At the WC level, I3 P3 Sb4 (Pm, #6) (P = 1 GPa) (remark: doubtful) shows a DOS within ~0.4 eV of EF of 0.274 states/eV per atom.
According to PET-MAD-S 1.6+D3(BJ) (machine-learned potential), ordered W₀.₅Mo₀.₅S₁.₅Se₀.₅ (Cm, #8) (-2% biaxial strain parallel to (100)) has a ΔE vs. the undeformed cell of 13.03 meV/atom and an average of the two in-plane principal stresses (tension taken as positive) of -5.632 GPa.
At the WC level, RuNi (R-3m) (-1% biaxial strain in the (0001) plane) shows a theoretical band gap Eg of 0.00 eV.
According to DFT-LDA, Sb (Pm-3m) has an atomic volume of 28.5 Å³/atom. In the lab, it shows a volume of 31.55 Å³/atom (diffraction).
At the PW91 level, rock-salt HfN shows a DOS within ~0.2 eV of EF of 0.312 states/eV per atom and an average vF of 10.67 10⁵ m/s.
According to HSE06@PBE, Al1 Ga2 Sb3 (I4̄m2, #119) has a theoretical band gap Eg of 1.02 eV.
At the MACE-MPA-0 (machine-learned potential) level, Al1 Nb6 Pt1 (Pm3̄, #200) (remark: without LO-TO splitting) shows a highest phonon wavenumber at q = 0 (without LO–TO splitting) of 228 1/cm.
According to DFT (PBE), ordered GaP₀.₄As₀.₆ (R3m, #160) (-4.5% biaxial strain parallel to (0001)) has a theoretical minimum direct band gap of 0.540 eV. Measurements on unstrained GaP0.4As0.6 (alloy, F-43m) find a band gap of 1.91 eV (300 K).
At the DFT (PBE) level, Ni1 Ru5 (P6̄m2, #187) shows a DOS within ~0.2 eV of EF of 1.003 states/eV per atom.
At the HSEsol level, ordered Mg₀.₇₅Zn₀.₂₅O (Pm3̄m, #221) shows a theoretical band gap Eg of 3.86 eV.
According to DFT (PBEsol), C1 O8 Si2 Sn1 (C2, #5) (-0.75% biaxial strain parallel to (001)) (remark: doubtful) has a direction-averaged hole mass mh (harmonic mean) of 3.375 mₑ.
At the DFT (PBE) level, Co1 Ni2 Pt1 (P2/m, #10) shows a formation energy from the elements of -0.03 eV/atom.
At the DFT (PBEsol) level, Mg2 O6 Sn1 Ti1 (R3, #146) (-3.6% biaxial strain parallel to (101̄0)) shows an atomic volume of 10.3 Å³/atom.
According to DFT (PBEsol), Pt5 Sr1 (P6/mmm, #191) has an atomic volume of 18.3 Å³/atom. When Pt5 Sr1 (P6/mmm) is measured, the volume is 18.35 Å³/atom (diffraction).
According to DFT (PBE), S4 V1 Zr1 (P6̄m2, #187) has a theoretical band gap Eg of 0.00 eV.
At the DFT (PBE) level, Co10 Cu1 Ni1 (P3m1, #156) shows an atomic volume of 10.9 Å³/atom.
At the DFT (PBE) level, wurtzite SiGe (P63mc) shows a unit-cell edge length a of 3.953 Å, a cell length c of 6.524 Å, a mass density of 3.788 g/cm3, a ⟨dNN⟩ of 2.425 Å and a shortest interatomic distance involving Si of 2.425 Å.
At the MACE-MPA-0 (machine-learned potential) level, Li7Mg (P-6m2) shows an atomic volume of 20.1 Å³/atom.
At the DFT (PBE) level, double perovskite Ba₂ZnMoO₆ (P = 16 GPa) shows a unit-cell edge length a of 7.939 Å, a mass density of 7.062 g/cm3, a ⟨dNN⟩ of 2.103 Å, a minimum distance from Mo to its nearest neighbors of 1.908 Å, a largest Mo–ligand distance in the first coordination shell of 1.908 Å and a ΔV/V0 of -9.571 %. Measurements on Ba2ZnMoO6 (Fm-3m) at ambient pressure find a = 8.103 Å.
According to DFT (PBE), HfZr (P-6m2) (at 4.5 GPa) has a DOS within ~0.2 eV of EF of 0.888 states/eV per atom.
According to rev-vdW-DF2, Bi2 Ge2 Te5 (R3m, #160) (+1% biaxial strain parallel to (0001)) has an εzz (z normal to the (0001) plane) of -0.861 %.
According to WC, alpha-WO₃ (P4/nmm, #129) has a theoretical band gap Eg of 0.58 eV. In experiments on WO3 (P21/c), the band gap is 2.75 eV.
At the rev-vdW-DF2 level, As1 B2 Ga2 N3 (Pmm2, #25) (P = 4 GPa) shows a direction-averaged hole mass mh (harmonic mean) of 0.949 mₑ.
According to rSCAN, Al5P3As2 (I-4m2) has a formation energy from the elements of -0.71 eV/atom.
At the SevenNet-0 (machine-learned potential) level, Mn1 Ni1 Rh1 Sn1 (F4̄3m, #216) (P = 10 GPa) shows an atomic volume of 14.1 Å³/atom.
According to rigid-ion Morse (force field), ordered ZnSn₀.₅Ge₀.₅O₃ (R3, #146) (+3% [0001] uniaxial strain) has a ΔE vs. the undeformed cell of 8.293 meV/atom and a σ (uniaxial, tension positive) of 8.795 GPa.
At the GFN1-xTB (tight binding) level, C1 Ge1 Si4 (Imm2, #44) (remark: without LO-TO splitting) shows a highest phonon wavenumber at q = 0 (without LO–TO splitting) of 509 1/cm.
According to MACE-MPA-0 (machine-learned potential), Cu1 N2 Pb2 (I4/mmm, #139) has an atomic volume of 17.2 Å³/atom.
According to PET-OMat-S (machine-learned potential), Ta3CN2 (Amm2) (-1.2% biaxial strain in the (001) plane) has a ΔE vs. the undeformed cell of 6.735 meV/atom and an average of the two in-plane principal stresses (tension taken as positive) of -7.627 GPa.
At the r2SCAN meta-GGA level, ordered Ge₀.₃₁₂₅Si₀.₆₈₇₅ (Pm, #6) (-0.5% biaxial strain parallel to (001)) shows a direction-averaged hole mass mh (harmonic mean) of 0.177 mₑ, a ΔE vs. the undeformed cell of 0.732 meV/atom and an average of the two in-plane principal stresses (tension taken as positive) of -1.091 GPa.
At the DFT (PBEsol) level, Ni2GeSi (P21) (+1% biaxial strain in the (001) plane) shows an atomic volume of 12.0 Å³/atom.
At the vdW-DF2 level, PbZn4Se5 (I4/mmm) (at 1.5 GPa) (remark: doubtful) shows a DOS within ~0.2 eV of EF of 0.187 states/eV per atom.